DFT results

intermetallic Zr2Ga (No. 139)
functional: DFT-LDA
calculated band gap: 0.00 eV
observed: Zr2Ga (C16, I4/mcm): band gap 0 eV (a metal, no gap)

barium cobalt silver carbide Ba2CoAgC (No. 123), at 3 GPa
functional: PBEsol+DMFT
maximum long-time d-shell magnetic moment in the paramagnetic phase: 0.553 μB
maximum instantaneous local moment of a d shell: 1.459 μB
effective mass enhancement: 1.540

magnesium indium aluminum selenide MgInAlSe4 (No. 82)
functional: RS-DDH
calculated smallest direct gap: 3.162 eV

intermetallic YIn3 (No. 194)
functional: GGA-PBEsol
room-temperature resistivity: 33.0 μΩ·cm
observed: YIn3 (Pm-3m): resistivity 8 μΩ cm (single crystal, 295 K, four-wire resistance)